DFT results

Mn3Fe3Ga2 in Amm2, no. 38, +1.5% (010) biaxial strain; DFT (PBEsol); atomic volume: 12 A^3/atom
Ga2AlPAs2 in P3m1, no. 156, -0.75% (11-20) biaxial strain; SCAN; atomic volume: 22 A^3/atom
InGaSSe in P-6m2, no. 187, uniaxially strained by -3% along [0001]; DFT-LDA; atomic volume: 24 A^3/atom
Co2Pd3Si10 in I4/mmm, no. 139, -0.8% (001) biaxial strain; vdW-DF; atomic volume: 16 A^3/atom
Ge2BiSbTe5 in R3m; rev-vdW-DF2; atomic volume: 31 A^3/atom
NbNiGe2Si2 in C2; PET-OMat-S (machine-learned potential); atomic volume: 15 A^3/atom
KHgCl3 in Pm-3m, no. 221, external pressure of 2 GPa; DFT (PBE); atomic volume: 29 A^3/atom
SiO2 in Ama2, no. 40; BKS (force field) (remark: doubtful); atomic volume: 17 A^3/atom [measured: SiO2 (P3221): volume = 12.55 Å³/atom (diffraction)]